DFT results

Al3 As2 P1 (P3m1, No. 156) by PET-MAD-S 1.6 (machine-learned potential) (remark: without LO-TO splitting) → ω_max(Γ) 430 cm⁻¹
LAO (P3m1, No. 156) by GGA-PBEsol → mass per unit volume 5.484 g/cm^3, nearest-neighbor distance averaged over all atoms 2.046 Å, unit-cell parameter a 3.523 Å, lattice constant c 6.025 Å, average Al-site bond length (4 nearest neighbors) 1.971 Å; vs lab value: LaAlO3 (pseudocubic perovskite, R-3c): density = 6.51 g/cm³ (single crystal, 298 K)
S4 Sn1 Zr1, isolated sheet, -1% in-plane uniaxial strain perpendicular to the shortest lattice vector by HSE06 → calculated band gap E_g 1.18 eV
antiperovskite Fe3PdN by PET-OMat-S (machine-learned potential) → B_0 167 GPa
Ag9 Au1 In1 Sn1 (P4mm, No. 99), uniaxial strain ε = +2% along [001] by PET-OMAD-S (machine-learned potential) → volume per atom 17.6 Å³ per atom
Ba1 Fe2 O6 Zr1 (P4/mmm, No. 123) by rigid-ion Morse (force field) → volume per atom 11.5 Å³ per atom
Cd1 F3 H3 Ti1 (Pmmm, No. 47) by SevenNet-l3i5 (machine-learned potential) (remark: doubtful: it relaxed to a cell whose proportions differ from the given one's by over 8%) → Hill-averaged shear modulus G_H 13.80 GPa, Hill Young's modulus E_H 35.53 GPa
orthorhombic TiNiSi (Pnma, No. 62), uniaxial strain ε = -1.5% along [010] by MACE-MPA-0 (machine-learned potential) → volume per atom 13.2 Å³ per atom; vs lab value: unstrained TiNiSi (Pnma): volume = 13.19 Å³/atom (diffraction)